Simulation summary

HSE06, with r2SCAN's spin-orbit correction gives defect chalcopyrite CdGa2S4 a computed band gap Eg in the photovoltaic cell of 3.34 eV. Measurements on it find a band gap of 3.44 eV.

r2SCAN gives the (10-10) facet of lutetium gallium oxide (LuGaO3) (P6_3cm) an E_surf of 1.2 J/m².

HSE06+D3 predicts that SrH4P2O6 (P-1) has a magnetization M of 0.0 μB per atom.

r2SCAN predicts that titanium iron germanide (TiFeGe) (Ima2) (spin-restricted) has a ΔEf of -0.4 eV/atom.

r2SCAN predicts that a (011)-oriented brownmillerite-type Sr2In2O5 surface has an E_surf of 1.2 J/m².

HSE06 gives manganese chromium oxide (MnCr2O8) (P-3) a computed Eg of 2.8 eV.

r2SCAN gives Co4Al intermetallic (I4/m) an atomic volume of 11 Å³ per atom.

r2SCAN gives the (110) facet of hafnium titanium nitride (Hf2TiN3) (I4/mmm) an electron work function of 2.2 eV.

r2SCAN gives gamma′-Ni3Al a highest magnetic moment on any atom of 0.36 Bohr magnetons, a magnetisation μ0M of 0.24 T, a modulus of the electron spin polarization P(EF) of 60 % and an energetic preference for ferromagnetism over the lowest-lying alternative ordering of 27 meV per magnetic atom. Experimentally, it has an ordered moment of 0.075 μB (cubic Cu3Au type (L1_2), for Ni, magnetisation) and a saturation moment per atom of 0.0575 μB (L12).

r2SCAN predicts that MnAl3 intermetallic (I4/mmm) has an atomic volume of 14 Å³ per atom.

r2SCAN+rVV10 gives the (0001) facet of thallium dysprosium sulfide (TlDyS2) (R-3m) an E_surf of 0.3 J/m².

r2SCAN gives Zr2TcIn (Fm-3m) a ΔEf of -0.3 eV/atom.

r2SCAN+rVV10 predicts that the (001) facet of rubidium sulfide (Rb2S3) (Cmc2_1) (remark: may be polar) has an E_surf of 0.4 J/m².

derived from the RPA on the volume (on r2SCAN's orbitals) gives ThCu2Ge2 (I4/mmm) a RPA mass density of 9.66 g/cm3.

r2SCAN gives NaPtPb2 (Cmcm) a magnetization M of 0.0 μB per atom.

r2SCAN gives Ca2ZnO3 (Cmc21) a computed Eg of 3.0 eV.